| compound | symmetry | case | expt. | theory | result |
|---|---|---|---|---|---|
| Na2BiSbO6 | R3, no. 146 | (0001) plane strained biaxially by +0.5% | - | PBE0@PBE | theoretical smallest valence-to-conduction band gap at the same k-point 3.936 eV |
| Al3InP4 | P-43m, no. 215 | uniaxially strained by +0.5% along [001] | - | PBE+D3(BJ) | theoretical smallest valence-to-conduction band gap at the same k-point 1.718 eV |
| CuYS2 | I-42d | - | - | PBE0 | theoretical smallest valence-to-conduction band gap at the same k-point 3.388 eV |
| AlBAs2 | R3m, no. 160 | - | - | HSE03 | theoretical smallest valence-to-conduction band gap at the same k-point 1.230 eV |
| CsLuC2O6 | C2/c, no. 15 | under 10 GPa | - | HSE06@PBE | theoretical smallest valence-to-conduction band gap at the same k-point 6.722 eV |
| WMoTe4 | P-6m2, no. 187 | - | - | HSE06@PBE | theoretical smallest valence-to-conduction band gap at the same k-point 1.378 eV |
| SnSi3O8 | P2/m, no. 10 | +1.5% [001] uniaxial strain, lateral dimensions fixed | - | HSE06@PBE | theoretical smallest valence-to-conduction band gap at the same k-point 4.789 eV |
| stishovite (SiO2) | P42/mnm | -1.2% uniaxial strain along [110] | unstrained SiO2 (P42/mnm): optical gap 8.75 eV (single crystal, 290 K, optical absorption threshold) | GW (G0W0 from PBE) | theoretical smallest valence-to-conduction band gap at the same k-point 7.886 eV |
| MoSSe | P-3m1, no. 164 | - | - | LDA | theoretical smallest valence-to-conduction band gap at the same k-point 1.583 eV |
| Ga5AlAs6 | Pmm2 | - | - | HSE06@PBE | theoretical smallest valence-to-conduction band gap at the same k-point 1.446 eV |
| Ga3PAs2 | P3m1, no. 156 | (0001)-plane biaxial strain: +1.5%, cell clamped out of plane | - | GW (G0W0 from PBEsol) | theoretical smallest valence-to-conduction band gap at the same k-point 0.923 eV |
| HfSi5N8 | Pm, no. 6 | - | - | PBE0@PBE | theoretical smallest valence-to-conduction band gap at the same k-point 5.071 eV |
| CdZnSe2 | P3m1 | on the lattice of CdZnS2 | unstrained CdZnSe2 (alloy, F-43m): band gap 2.1 eV (experimental value quoted from Adachi's 2009 compilation) | WC | theoretical smallest valence-to-conduction band gap at the same k-point 0.820 eV |
| HfGe2TiO8 | C2/m, no. 12 | (010) plane strained biaxially by -1% | - | AM05 | theoretical smallest valence-to-conduction band gap at the same k-point 1.449 eV |
| LuTaO4 | P-4m2 | on the lattice of ScTaO4 | - | PBE | theoretical smallest valence-to-conduction band gap at the same k-point 2.635 eV |
| calcite-type InBO3 | R-3c | - | - | HSE06@PBE | theoretical smallest valence-to-conduction band gap at the same k-point 4.769 eV |
| SnS2 | Fd-3m | - | SnS2 (P-3m1): smallest direct gap 2.88 eV (optical measurement) | GW (G0W0 from PBE) | theoretical smallest valence-to-conduction band gap at the same k-point 1.986 eV |
| zinc-blende ZnS | F-43m, no. 216 | (001)-plane biaxial strain: +2.4%, cell clamped out of plane | unstrained ZnS (zincblende, F-43m): band gap 3.54 eV (300 K, direct) | GW (G0W0 from PBE) | theoretical smallest valence-to-conduction band gap at the same k-point 3.058 eV |
| SnSi7C8 | P3m1 | +2.4% biaxial strain in the (0001) plane, other dimensions held | - | HSEsol | theoretical smallest valence-to-conduction band gap at the same k-point 3.528 eV |
| Sr2ZrTiO6 | Fm-3m, no. 225 | - | - | PBEsol0 | theoretical smallest valence-to-conduction band gap at the same k-point 4.702 eV |
| MnZnO3 | R32 | - | - | HSE06 | theoretical smallest valence-to-conduction band gap at the same k-point 3.034 eV; maximum local spin moment 2.572 μ_B |
| Rb4HCl3 | P4/mmm, no. 123 | (100) plane strained biaxially by -1% | - | PBE0@PBE | theoretical smallest valence-to-conduction band gap at the same k-point 5.322 eV |
| InGaS2 | P-6m2 | +3% uniaxial strain along [0001] | - | GW (G0W0 from PBE) | theoretical smallest valence-to-conduction band gap at the same k-point 2.180 eV |
| Bi2STe2 | R3m, no. 160 | - | Bi2STe2 (R-3m): band gap 0.22 eV (polycrystal, from the Seebeck coefficient against temperature) | HSE06@PBE | theoretical smallest valence-to-conduction band gap at the same k-point 0.965 eV |
| Ge2As2Te5 | P-3m1 | -0.75% uniaxial strain along [11-20] | - | rev-vdW-DF2 | theoretical smallest valence-to-conduction band gap at the same k-point 0.359 eV |
| Al3P2As | P3m1, no. 156 | - | - | PBE0 | theoretical smallest valence-to-conduction band gap at the same k-point 4.038 eV |
| Ge2SiN4 | Cc, no. 9 | strained +2.4% in shear between [100] and [010] | - | optB86b-vdW | theoretical smallest valence-to-conduction band gap at the same k-point 2.420 eV |
| Cs2LuAgI6 | Fm-3m, no. 225 | strained +2.25% in shear between [110] and [001] | - | revPBE+D3(BJ) | theoretical smallest valence-to-conduction band gap at the same k-point 2.256 eV |
| Ca2ZnMoO6 | I4/m, no. 87 | - | - | LDA | theoretical smallest valence-to-conduction band gap at the same k-point 2.117 eV |
| BaMgTe2O7 | Ama2, no. 40 | +3% [100] uniaxial strain, lateral dimensions fixed | - | LAK | theoretical smallest valence-to-conduction band gap at the same k-point 2.794 eV |
| Zn3SSe2 | I-4m2 | -2% uniaxial strain along [001] | - | PBEsol | theoretical smallest valence-to-conduction band gap at the same k-point 1.452 eV |
| β-Zn2V2O7 | C2/m, no. 12 | uniaxially strained by -1.2% along [100] | - | GW (G0W0 from PBE) | theoretical smallest valence-to-conduction band gap at the same k-point 3.863 eV |